HfSiTi (space group P4/nmm), +0.8% uniaxial strain along [110]
functional: TM
volume: 17 Å³/atom

OSe3Si2 (space group C2)
functional: r2SCAN
volume: 24 Å³/atom

ZnSe (space group R3m)
functional: Stillinger-Weber (force field)
volume: 23 Å³/atom
expt.: ZnSe (F-43m): volume = 22.55 Å³/atom (diffraction)

Ag2GeHgSe2Te2 (space group Fmm2)
functional: HSE06
volume: 30 Å³/atom

ordered Zn0.25Cd0.5Hg0.25Se (space group Pmm2)
functional: PBEsol+U
volume: 27 Å³/atom

InAl2PBi2 (space group P3m1)
functional: PBEsol
volume: 30 Å³/atom

ordered PbHgS0.5Te1.5 (space group R3m)
functional: PBEsol
volume: 37 Å³/atom

silver niobate (space group P4mm)
functional: PBEsol
volume: 12 Å³/atom
expt.: AgNbO3 (Pbcm): volume = 12.15 Å³/atom (292 K, diffraction)

AlAuMgPt (space group F-43m)
functional: PET-OMat-S (machine-learned potential)
volume: 16 Å³/atom

HfIn4Ta (space group P4/mmm), +1% biaxial strain in the (001) plane
functional: r2SCAN
volume: 23 Å³/atom

K4OCl2 (space group I4/mmm)
functional: N12
volume: 29 Å³/atom

CuNb2OS5 (space group P1)
functional: PET-OMAD-S (machine-learned potential)
volume: 20 Å³/atom

magnesium boron nitride (space group P4/mmm), -2% biaxial strain in the (001) plane
functional: PBEsol
volume: 10 Å³/atom
expt.: unstrained Mg3BN3 (P63/mmc): volume = 12.46 Å³/atom (diffraction)

arsenic trioxide (space group P31c)
functional: Hartree-Fock
volume: 18 Å³/atom
expt.: As2O3 (P21/c): volume = 15.30 Å³/atom (diffraction)

CdAs2 (space group I4122), -0.8% uniaxial strain along [001]
functional: PET-OMAD-S (machine-learned potential)
volume: 25 Å³/atom

Br2K (space group C2/m), +3% biaxial strain in the (100) plane
functional: r2SCAN
volume: 41 Å³/atom

L12 Pt3Sn (space group Pm-3m)
functional: LAK
volume: 17 Å³/atom
expt.: volume = 16.00 Å³/atom (diffraction)

ZnCdSe2 (space group P3m1), 3 + 3 superlattice
functional: PBEsol
volume: 25 Å³/atom

ordered Sn0.25Ge0.125Si0.625 (space group P-42m)
functional: PBEsol
volume: 24 Å³/atom

alpha-bismuth telluride
functional: PET-OMat-S+D3(BJ) (machine-learned potential)
volume: 34 Å³/atom
expt.: volume = 33.95 Å³/atom (diffraction)

BaGa6 (space group P4/mmm)
functional: PBEsol
volume: 22 Å³/atom

Ag2S2Sr (space group I4/mmm)
functional: WC
volume: 21 Å³/atom

Zn2GeTe4 (space group I-42m), +0.75% uniaxial strain along [100]
functional: MACE-MPA-0+D3(BJ) (machine-learned potential)
volume: 30 Å³/atom

chalcopyrite CuGaS2 (space group I-42d)
functional: PBEsol
volume: 18 Å³/atom
expt.: volume = 18.75 Å³/atom (diffraction)